Computed values

At the PBEsol+DMFT level, MnInSn [Pmmm] shows a theoretical E_g of 0.00 eV.
At the HSE06 level, GaCuHf₄ [I422] shows an elastic constant C33 of 171.8 GPa, an elastic constant C44 of 33.94 GPa, a ν_H of 0.331, a v_L (polycrystal) of 3.844 km s⁻¹, a polycrystalline transverse sound velocity of 1.933 km s⁻¹ and a θ_D from the mean sound velocity of 240.7 K.
According to HSE06, Cs2CaCl4 [I4/mmm] has a density ρ of 2.915 g/cm^3, a mean NN distance of 2.929 Å, a length of lattice vector a of 5.418 Å, a length of lattice vector c of 17.38 Å and a mean bond length between the Ca site and its 6 nearest neighbours of 2.717 Å.
At the HSE06 level, Pb₂Cu₂ScCa [P3̄m1] shows a ΔE_f of -0.40 eV per atom.
According to r2SCAN, CdPb₂S₂Se [Cm] has a ΔE_f of -0.68 eV per atom.
According to optB88-vdW, D022 VPt3 [I4/mmm] (+1.5% uniaxial strain along [110], other dimensions held) has a D(E) averaged from about 0.2 eV below to about 0.2 eV above E_F of 0.953 states/eV per atom, an average v_F of 3.020 10⁵ m/s, a spin polarization near the Fermi level of 32.13 % and a max. atomic spin moment m_s of 0.687 μB. As measured, unstrained VPt3 (phase not stated) has an ordered moment of 1 μB (for V, 1.7 K, atomically ordered).
According to HSE06, PbHgCu₂S₄ [I4̄2m] (at 4 GPa) (remark: without LO-TO splitting) has a highest Γ-point phonon frequency of 341 cm^-1.
According to HSE06, Mn₂Sr₃O₈ [R3̄m] has a maximum zone-centre phonon frequency ω_max of the modelled cell of 898.2 cm^-1 and a max. atomic spin moment m_s of 1.619 μB.
According to HSE06+D3, BiTeF [P3m1] has a length of lattice vector a of 4.166 Å, a length of lattice vector c of 5.089 Å, a density ρ of 7.719 g/cm^3, a mean NN distance of 2.681 Å, a d_min(F–first shell) of 2.529 Å and a longest F–neighbour distance in the first coordination sphere of 2.529 Å.
At the PBEsol level, HgBaSe₂ [Amm2] (+1% uniaxial strain along [100]) (remark: doubtful) shows a mean high-frequency relative permittivity of 8.353 and a n_∞ (orientational average) of 2.890.
At the mBEEF level, Pt₃Ru [P4/mmm] (remark: doubtful) shows an average v_F of 3.889 10⁵ m/s.
At the PBEsol level, BiK₂Cs [Immm] shows a theoretical E_g of 0.48 eV.
At the r2SCAN level, AuSr₂ [Pnnm] (+2.4% biaxial strain in the (010) plane, other dimensions held) (remark: without LO-TO splitting) shows a highest Γ-point phonon frequency of 121 cm^-1.
At the r2SCAN level, AlGa₃NAs₃ [Pm] shows a mean As–neighbor distance (4 nearest neighbors) of 2.423 Å.
At the r2SCAN level, AlSc₂P [Cmcm] shows a density ρ of 3.079 g/cm^3, a mean NN distance of 2.556 Å, a length of lattice vector a of 3.698 Å, a cell parameter along the b axis of 21.66 Å, a length of lattice vector c of 3.982 Å and a mean bond length between the Al site and its 9 nearest neighbours of 2.871 Å.
According to PBEsol, BaRbP [F4̄3m] has an electron band mass of 0.25 m_0.
At the PBEsol+DMFT level, GaIrMn [I4mm] (on the lattice of MnCoGa) shows a largest local d moment surviving at long times in the paramagnet of 2.509 μB and a largest instantaneous d-shell magnetic moment of 2.962 μB.
According to B1WC, TiBaO₃ [R3̄] has a cell volume per atom of 13.9 Å³ per atom. When TiBaO3 (R3m) is measured, the volume is 12.84 Å³/atom (diffraction).
According to optB88-vdW, CoMo₂Ti [Imm2] has a magnetic moment per atom of 0.30 μB/atom.
According to PBEsol, Mg₃Se₂Te [Imm2] has a ΔE_f of -1.07 eV per atom.
At the r2SCAN level, PdTe₃Se₂ [P2/m] shows a ΔE_f of -0.15 eV per atom.
At the RPA@r2SCAN level, GaV [Cmcm] shows a ΔE_f of -0.20 eV per atom.
At the PET-OMAD-S (machine-learned potential) level, CaSr₂BaSe₄ [Cmmm] (-1.5% biaxial strain in the (010) plane) shows a cell volume per atom of 29.1 Å³ per atom.
According to SOGGA, CsNO3 [Pmmn] (+2% biaxial strain in the (100) plane) has an energy relative to the unstrained structure of 1.403 meV/atom and an avg. in-plane stress (+ = tension) of 0.839 GPa.
At the PBEsol level, W₂Ti₂CN [Imm2] shows an incompressibility of 249 GPa.
At the HSE06 level, AuNaC₂ [P4/mmm] shows a theoretical E_g of 2.08 eV.
According to r2SCAN, SnRhV [F4̄3m] (on the lattice of TaRhSn) has a lowest zone-center optical phonon frequency (negative if imaginary) of 168.5 cm^-1.
According to r2SCAN+rVV10, Cd4Zn2Se5Te [P3m1] (at 0.5 GPa) has a cell volume per atom of 27.1 Å³ per atom.
At the HSEsol level, La₄SeO₃ [Pm3̄m] (remark: doubtful: it includes the strain energy of another functional's geometry) shows an energy relative to the composition-weighted average of LaSe and LaO in their Fm3̄m forms of 374.9 meV/atom.
At the r2SCAN level, Pd₂Si₃ [P6₃/mmc] shows a ΔE_f of -0.27 eV per atom.
According to AM05, Pt5InGa [P4/mmm] has a ΔE_f of -0.35 eV per atom.
According to rVV10, ordered Sn₀.₂₅Ge₀.₇₅O [P1] (+1.5% biaxial strain in the (001) plane) has a theoretical minimum direct band gap of 1.871 eV.